Calculated properties

evGW@r²SCAN gives orthorhombic SrScAgTe3 (Cmcm) a calculated smallest direct gap of 2.090 eV.
PBEsol predicts that zinc-blende GeC has a Poisson's ratio (Hill average) of 0.178, a longitudinal speed of sound in a polycrystal of 8.114 km/s, a transverse speed of sound in a polycrystal of 5.080 km/s and an elastic Debye temperature of 730.1 K.
HISS+SOC predicts that rhombohedral BaPdAgGa (R3m) has a calculated band gap of 0.00 eV.
HSE06+BSE predicts that rhombohedral Zn2Ga3ScO8 (R-3m) (on the lattice of Zn2Ga3AlO8) has a refractive index at 589 nm with excitons of 1.976.
HSE06 gives ilmenite-type LiNbO3 (R-3) a calculated smallest direct gap of 5.509 eV. In experiments on LiNbO3 (R3c), the smallest direct gap is 3.8 eV (single crystal, optical absorption).
DD-RSH-CAM predicts that cubic GeF4 (I-43m) (at 2 GPa) has a calculated smallest direct gap of 13.42 eV.
r2SCAN gives tetragonal NbNi4 (I4/m) a formation energy of -0.17 eV/atom.
LDA gives trigonal Li2GeF6 (P-31m) a mean electronic relative permittivity of 2.185, a long-wavelength refractive index (mean over directions) of 1.478 and a birefringence (extraordinary less ordinary index) of 0.001.
HLE17 gives triclinic CaC2N2SeS (P-1) (remark: doubtful) an electron effective mass of 1.62 m_e.
HISS predicts that orthorhombic Nb2Ru (Fmmm) has a density of states within about 0.4 eV of the Fermi level of 0.551 states/eV per atom and a highest zone-centre vibration of the computed cell of 300.5 cm⁻¹.
r2SCAN predicts that TaNbVSi6 (P2) has a density of states within about 0.2 eV of the Fermi level of 0.392 states/eV per atom.
rSCAN predicts that HfS (P63/mmc) has a density of states within about 0.4 eV of the Fermi level of 0.322 states/eV per atom.
HISS predicts that cubic Ca4Co (Pm-3m) has a bulk modulus of 27 GPa.
PBEsol gives Ba3SnS4 (Pmm2) a hole mass (harmonic mean over directions) of 0.468 m_e, a shear modulus (Hill average) of 19.33 GPa, a Young's modulus (Hill average) of 50.28 GPa, a Poisson's ratio (Hill average) of 0.300 and a longitudinal speed of sound in a polycrystal of 3.861 km/s.
HSE06 predicts that monoclinic LiH2N (Cm) has a volume of 8.2 Å³/atom. Measurements on LiH2N (I-4) find a volume of 8.15 Å³/atom (diffraction).
HISS+SOC gives orthorhombic AuAgSn (Imm2) a volume of 21.1 Å³/atom.
SevenNet-0 (machine-learned potential) predicts that tetragonal TiSiO4 (I-4) (+1% biaxial strain in the (001) plane) has a volume of 21.0 Å³/atom.
HSEsol gives tetragonal ZrSiTe (P4/nmm) a density of states within about 0.4 eV of the Fermi level of 0.182 states/eV per atom.
r2SCAN gives CdCN2 (R-3m) (+1% biaxial strain in the (0001) plane, other dimensions held) a mean distance to the nearest neighbour of 1.519 Å, a shortest distance from N to its first shell of neighbours of 1.229 Å and a longest distance from N to its first shell of neighbours of 1.229 Å.
HSE06 predicts that rhombohedral Nb2AlC (R3m) has a volume of 14.4 Å³/atom.
r2SCAN predicts that hexagonal Mg3Y3Zn2Al (P-62m) has a formation energy of -0.31 eV/atom.
MS2 gives orthorhombic CsCuO2 (Cmcm) a calculated smallest direct gap of 1.849 eV.
PBEsol gives C15 NbCo2 (Fd-3m) (+3% biaxial strain in the (001) plane) a volume of 12.6 Å³/atom. Measurements on unstrained NbCo2 (Fd-3m) find a volume of 12.95 Å³/atom (diffraction).
DSH predicts that Zr2Ni2AlSb (I-42d) has a calculated smallest direct gap of 0.320 eV.
EAM (force field) gives hexagonal TiPtAl (P63/mmc) (+1.2% uniaxial strain along [11-20]) an energy relative to the unstrained cell of 0.733 meV/atom and a uniaxial stress, positive in tension of 1.216 GPa.
HISS predicts that tetragonal Rb2ZnCl2Br2 (I4/mmm) has a calculated smallest direct gap of 4.942 eV, a shear modulus (Hill average) of 8.52 GPa, a Young's modulus (Hill average) of 22.14 GPa, an elastic constant C11 of 32.48 GPa, an elastic constant C12 of 10.68 GPa and an elastic constant C13 of 11.64 GPa.
HSE06 predicts that tetragonal Nb7Mo (P4/mmm) has a formation energy of -0.02 eV/atom.
r2SCAN predicts that rhombohedral CSi13 (R3m) has a volume of 18.8 Å³/atom.
PET-OMat-S (machine-learned potential) predicts that trigonal CaCoPtO6 (P312) has a volume of 12.5 Å³/atom.
WC predicts that monoclinic SrMgAg2AlIn (C2/m) (remark: doubtful: it includes the strain energy of another functional's geometry) has an energy of mixing from SrMgAg2In2 and SrMgAg2Al2 in the P-3m1 structure of -1.749 meV/atom.
r2SCAN gives cubic VIrGe (F-43m) an elastic constant C44 of 95.07 GPa, a Poisson's ratio (Hill average) of 0.337, a longitudinal speed of sound in a polycrystal of 5.345 km/s, a transverse speed of sound in a polycrystal of 2.650 km/s and an elastic Debye temperature of 349.4 K.
r2SCAN predicts that cubic Ce3GaN (Pm-3m) has a magnetic moment of 0.56 μB/atom.